Computed values

Q: What does r2SCAN+rVV10 give for O1-NiO2 [P-3m1] (+1.5% uniaxial strain along [1-100])?
A: The calculated bandgap is 1.1 eV.

Q: What does HISS+SOC give for GaCdAsSe [R3m] (on the lattice of CdInAsSe)?
A: The calculated bandgap is 0.6 eV.

Task: estimate the DD-r2SCANH result for HfSnO4 [Cmmm] (+1% biaxial strain in the (001) plane).
Answer: calculated bandgap 4.9 eV

Q: What does HSE12s give for Cu$_2$IrTi [P4/mmm]?
A: The calculated bandgap is 0.0 eV.

Task: estimate the revTPSS result for Ba6ZrSe6S2 [I4/mmm].
Answer: calculated bandgap 2.1 eV

Task: estimate the DFT-LDA result for Cd2ZnSe3 [I-4m2].
Answer: calculated bandgap 0.5 eV
Experiment gives Cd2ZnSe3 (alloy, P63mc) a band gap of 1.99 eV (295 K, photoluminescence).

Task: estimate the r2SCAN meta-GGA result for Hg2Zn2S3Te [P3m1].
Answer: calculated bandgap 0.0 eV

Task: estimate the DFT-LDA result for Sc$_2$CdSiN$_4$ [I$\bar{4}$2m] (at 10 GPa).
Answer: calculated bandgap 2.1 eV